Simulation summary

Mg2ZnO3 [No. 164] by HSE06 => calculated least direct gap 5.08 eV
AlTiO3 [No. 2] by r2SCAN+U => calculated least direct gap 1.42 eV
Li2GeSe2S [No. 36] by HSE06 => calculated least direct gap 2.95 eV, calculated band gap with spin-orbit coupling 2.74 eV
CsCuZrSe2S [No. 63] by HSE06 => calculated least direct gap 1.22 eV, calculated band gap with spin-orbit coupling 1.19 eV
Ba2BiTaO6 [No. 12] by HSE06 => calculated least direct gap 3.60 eV, calculated band gap with spin-orbit coupling 2.91 eV [experiment: Ba2BiTaO6 (R-3): band gap = 3.2 eV (film, 40 nm, optical absorption)]
Te2Se [No. 186] by HSE06 => calculated least direct gap 0.70 eV
AlHfTaO6 [No. 102] by HSE06 => calculated least direct gap 4.53 eV, density 8.09 g/cm³, energy above competing phases 54 meV/atom
LuMgAlO4 [No. 62] by HSE06 => calculated least direct gap 5.53 eV, density 6.93 g/cm³, energy above competing phases 150 meV/atom
Ba2SrMgTa2O9 [P3m1] by HSE06 => calculated least direct gap 5.10 eV
GeSi4H2 [No. 156] by HSE06 => calculated least direct gap 1.41 eV, calculated band gap with spin-orbit coupling 0.95 eV
HfZrO2S2 [No. 51] by HSE06 => calculated least direct gap 1.77 eV, calculated band gap with spin-orbit coupling 1.68 eV, density 7.51 g/cm³, energy above competing phases 38 meV/atom
Na7O2(PO4) [No. 4] by HSE06 => calculated least direct gap 3.67 eV
ThTaMoO6 [No. 14] by r2SCAN+rVV10 => calculated least direct gap 1.75 eV, calculated band gap with spin-orbit coupling 1.58 eV
KZnSiO2(BO3) [No. 82], non-spin-polarized by r2SCAN => calculated least direct gap 3.83 eV
Ruddlesden-Popper Ba2PbO4 [I4/mmm] by HSE06 => calculated least direct gap 3.15 eV, calculated band gap with spin-orbit coupling 2.44 eV [experiment: optical gap = 1.45 eV (from a Tauc plot, at an unstated temperature, by diffuse reflectance, on a powder)]
La2WO6 [No. 19] by HSE06 => calculated least direct gap 4.93 eV, density 6.96 g/cm³, energy above competing phases -51 meV/atom